## indium metal [I4/mmm], -1% [001] uniaxial strain
r²SCAN results
cell volume per atom: 26 Å3/atom
experiment: unstrained In (I4/mmm): volume 26.02 Å³/atom (diffraction)

## ZrRu3O8 [Immm]
r²SCAN results
cell volume per atom: 11 Å3/atom

## Be4TeO7 [F-43m]
PET-OMat-S+D3(BJ) (machine-learned potential) results
cell volume per atom: 9 Å3/atom
experiment: volume 9.06 Å³/atom (diffraction)

## Rb3SO4F [P-43m]
vdW-DF3-opt2 results
cell volume per atom: 20 Å3/atom